Simulation summary

DFT (LDA) run on InGe2SbS5, 2D form, both in-plane lattice constants changed by +2.4% finished: calculated band gap = 0.7 eV
DFT-PBE run on MnFe2Co (Pmmm) (remark: doubtful) finished: energy of formation = 0.0 eV/atom
DFT (LDA) run on tetragonal TaYO4 (#115) finished: calculated band gap = 2.2 eV; vs measured: TaYO4 (P2/c): optical gap = 5.1 eV (at an unstated temperature, from absorption and luminescence, on a powder)
DFT-PBEsol run on rhombohedral WZr2SiO8 (#160), uniaxial strain ε = +1.5% along [0001] finished: energy relative to the unstrained cell = 1.148 meV/atom, uniaxial stress, positive in tension = 1.008 GPa
PET-OMAD-S (machine-learned potential) run on cubic SnCu2Ag (#216) finished: energy of formation = 0.1 eV/atom
HSE06@PBE run on rhombohedral HfLi8O6 (#148) finished: calculated band gap = 7.3 eV
DFT-PBEsol run on tetragonal YScN2 (#123) (remark: without LO-TO splitting) finished: top optical phonon = 525 cm-1
DFT-PBE run on cubic AlFe3B (#221), in the Ti3AlB lattice finished: mean distance to the nearest neighbour = 2.312 Å, mean distance from the Fe site to its 2 nearest neighbours = 2.135 Å
HSE06@PBE run on rhombohedral AlYO3 (#167), +1% (0001) biaxial strain, out-of-plane dimension fixed finished: calculated smallest direct gap = 6.994 eV
DFT-PBEsol run on RuCu3 (P4/mmm), +1.5% shear strain between [110] and [001] finished: density of states within about 0.2 eV of the Fermi level = 0.797 states/eV per atom, mean Fermi velocity = 4.255 10⁵ m/s, energy relative to the unstrained cell = 0.877 meV/atom, shear stress = 1.565 GPa
DFT-PBEsol run on trigonal Ca3SiS (#156) (remark: without LO-TO splitting) finished: top optical phonon = 330 cm-1
DFT (LDA) run on monoclinic Pt2SSe3 (#11) finished: energy of formation = -0.4 eV/atom
PET-MAD-S 1.6 (machine-learned potential) run on Al2S3 (R-3c), -1.5% biaxial strain in the (0001) plane finished: lowest optical phonon at the zone centre (negative if imaginary) = 173.3 cm⁻¹
MACE-MPA-0 (machine-learned potential) run on tetragonal Cu2Co (#139) finished: shear modulus (Hill average) = 59.03 GPa, Young's modulus (Hill average) = 156.2 GPa, elastic constant C11 = 259.9 GPa, elastic constant C12 = 73.87 GPa, elastic constant C13 = 118.5 GPa, elastic constant C33 = 187.5 GPa
DFT-PBE run on PdNiGeSi (P4mm) finished: volume = 14 Å³/atom
PBE+D3(BJ) run on trigonal MoNbSe2Te2 (#156) finished: energy of formation = -0.5 eV/atom